Calculated properties

Calculations on monoclinic CsAsSe3 (No. 4) with r²SCAN+rVV10 yield a V/N of 33.2 Å3/atom.
Calculations on monoclinic Hf15OsGe16 (No. 8) (treated as non-magnetic) with r2SCAN yield a V/N of 18.0 Å3/atom.
Calculations on trigonal Mg2Ga2S5 (No. 164) with HSE06+D3 yield a V/N of 19.2 Å3/atom.
With r2SCAN, we obtain for Li2ZnSiS4 (I-4) a V/N of 19.4 Å3/atom.
With r²SCAN+rVV10, we obtain for orthorhombic Hg2CdTeSe2 (No. 36) a V/N of 30.7 Å3/atom.
With r2SCAN, we obtain for ZrTi2N (Cmcm) (no spin) a V/N of 15.0 Å3/atom.
With r2SCAN, we obtain for cubic Si63C (No. 215) (treated as non-magnetic) a V/N of 19.8 Å3/atom.
With HSEsol, we obtain for cubic Tl24Mg3CdCl32 (No. 221) a V/N of 32.9 Å3/atom.
Calculations on cubic HfRh (No. 221) with PBEsol yield a V/N of 16.9 Å3/atom. Experimentally, it has a volume of 16.80 Å³/atom (diffraction).
Calculations on monoclinic Sr8Mn2FeN8 (No. 12) with r2SCAN yield a V/N of 18.9 Å3/atom.
Calculations on NiIrO4 (Cmmm) with r2SCAN yield a V/N of 10.2 Å3/atom.
With r2SCAN, we obtain for orthorhombic GeSeS (No. 24) a V/N of 26.3 Å3/atom.
With r²SCANh, we obtain for monoclinic Zn16Hf7TiO32 (No. 12) a V/N of 12.5 Å3/atom.
With r2SCAN, we obtain for cubic Ti2TcRh (No. 225) a V/N of 14.6 Å3/atom.
With PBEsol, we obtain for tetragonal Ta3Nb5 (No. 123) a V/N of 17.6 Å3/atom.
With r2SCAN, we obtain for hexagonal Er5NiPb3 (No. 193) a V/N of 25.9 Å3/atom.